{"formula": "TlReS4", "sg": "I4_1/amd", "xc": "PBE", "electron effective mass m* [m_e]": 0.75}
{"formula": "corundum V2O3", "sg": "R-3c", "expt.": "volume 9.91 Å³/atom (diffraction)", "xc": "PBEsol", "volume [Å³/atom]": 9.4}
{"formula": "A15 Zr3Hg", "xc": "PBEsol", "DOS within ~0.2 eV of E_F [states/eV per atom]": 0.702}
{"formula": "W3Ti", "sg": "Cmmm", "case": "cell parameters taken from W3Mo", "xc": "WC", "calculated electronic band gap [eV]": 0.00}
{"formula": "Ge7Si", "sg": "Amm2", "case": "shear strain of +6.75% between the [001] and [100] directions", "xc": "PET-OMAD-S (machine-learned potential)", "frequency of the lowest Γ-point optical mode (negative values denote imaginary frequencies) [cm⁻¹]": 54.89}
{"formula": "NaMo3Se3", "sg": "P6_3/m", "case": "-1.5% biaxial strain parallel to (11-20)", "xc": "SevenNet-0 (machine-learned potential)", "volume [Å³/atom]": 21.4}
{"formula": "KAgCl2", "sg": "P4/mmm", "xc": "PET-OMat-S (machine-learned potential)", "remark": "without LO-TO splitting", "top zone-centre optical mode [cm⁻¹]": 223}
{"formula": "Hf3VS8", "sg": "P2/m", "xc": "r2SCAN+rVV10", "calculated electronic band gap [eV]": 0.00}
{"formula": "thortveitite (Sc2Si2O7)", "case": "-1% biaxial strain parallel to (001)", "expt.": "unstrained Sc2Si2O7 (C2/m): volume 11.47 Å³/atom (diffraction)", "xc": "rigid-ion Morse (force field)", "volume [Å³/atom]": 11.5}
{"formula": "BaTiO3", "sg": "C222_1", "case": "+1.6% biaxial strain parallel to (001)", "expt.": "unstrained BaTiO3 (perovskite, P4mm): density 6 g/cm³ (approximate)", "xc": "PBEsol", "lattice parameter along the a axis [angstrom]": 5.801, "lattice parameter b [angstrom]": 10.01, "unit-cell edge length c [angstrom]": 13.80, "mass density [g/cm^3]": 5.798, "mean distance to the closest neighbouring atom [angstrom]": 2.077, "minimum first-shell coordination distance d_min of Ba [angstrom]": 2.764}
{"formula": "AuScO2", "sg": "P6_3/mmc", "xc": "PBEsol", "volume [Å³/atom]": 13.6}
{"formula": "Hg2SeTe", "sg": "P3m1", "xc": "r2SCAN", "frequency of the lowest Γ-point optical mode (negative values denote imaginary frequencies) [cm⁻¹]": 16.29}
{"formula": "face-centered cubic Mg", "xc": "PBEsol", "DOS within ~0.2 eV of E_F [states/eV per atom]": 0.478}
{"formula": "cubic perovskite YAlO3", "xc": "PBE", "electron effective mass m* [m_e]": 0.46}
{"formula": "K2GdNb5O15", "sg": "Cmmm", "xc": "PBE+U", "formation energy from the elements [eV per atom]": -3.09}
{"formula": "Mo2C", "sg": "Pbcn", "case": "pressurized to 5 GPa", "expt.": "Mo2C (orthorhombic beta phase, Pbcn): a = 4.733, b = 6.029, c = 5.205 Å (300 K, Pbcn setting, powder XRD, on the paper's own axes); Mo2C (orthorhombic, Pbcn) at ambient pressure: density 9.18 g/cm³ (298 K)", "xc": "LDA", "lattice parameter along the a axis [angstrom]": 4.668, "lattice parameter b [angstrom]": 5.937, "unit-cell edge length c [angstrom]": 5.123, "mass density [g/cm^3]": 9.540, "mean distance to the closest neighbouring atom [angstrom]": 2.067, "minimum first-shell coordination distance d_min of C [angstrom]": 2.067}